Computed values

Within DFT-r2SCAN, a (211)-oriented Ni₄LaAs₂ surface (P4₂/mnm) is found to have a specific surface energy of 1.08 J m-2. TiY₈N₆ (R-3) was studied in DFT-r2SCAN, where its density equals 5.31 g/cm³, its E_hull (compound itself excluded from the hull) equals 132 meV/atom, its cohesion energy equals 5.88 eV atom⁻¹ and its DOS at E_F equals 0.32 per eV per atom. Within DFT-r2SCAN, Zr2Fe2Ni5 (C2/m) is found to have a formation energy per atom of -0.32 eV atom⁻¹. Within DFT-r2SCAN, In₅CoSm (P4/mmm) is found to have a density of 8.30 g/cm³, an E_hull (compound itself excluded from the hull) of 1 meV/atom and a DOS at E_F of 0.31 per eV per atom. SnSc₂Sb (Cmcm) was studied in DFT-r2SCAN, where its net magnetization equals 0.00 μB/atom. The (102) surface of Fe13Rh3 (P4/mmm) was studied in DFT-r2SCAN, where its specific surface energy equals 2.55 J m-2. The (10-13) surface of Hf4GaN2 (P63/mmc) was studied in DFT-r2SCAN, where its work function equals 3.94 eV. Mg₃N₂ (Ia-3) was studied in DFT-HSE06, where its computed direct gap E_g^dir equals 2.75 eV. Experiment gives Mg3N2 (Ia-3) a band gap of 2.8 eV. PdCu8 (I4/mmm) was studied in DFT-r2SCAN, where its formation energy per atom equals -0.04 eV atom⁻¹. Within DFT-r2SCAN, A15 GaMo₃ is found to have a density of 9.86 g/cm³, an E_hull (compound itself excluded from the hull) of -118 meV/atom, a cohesion energy of 5.12 eV atom⁻¹ and a DOS at E_F of 0.44 per eV per atom. Within DFT-r2SCAN, a (111)-oriented CuCaSi₂ surface (Cmcm) is found to have a work function of 3.64 eV. MnNi5 (P4/mmm) was studied in DFT-r2SCAN, where its density equals 8.79 g/cm³, its E_hull (compound itself excluded from the hull) equals 9 meV/atom, its cohesion energy equals 4.54 eV atom⁻¹ and its DOS at E_F equals 0.86 per eV per atom.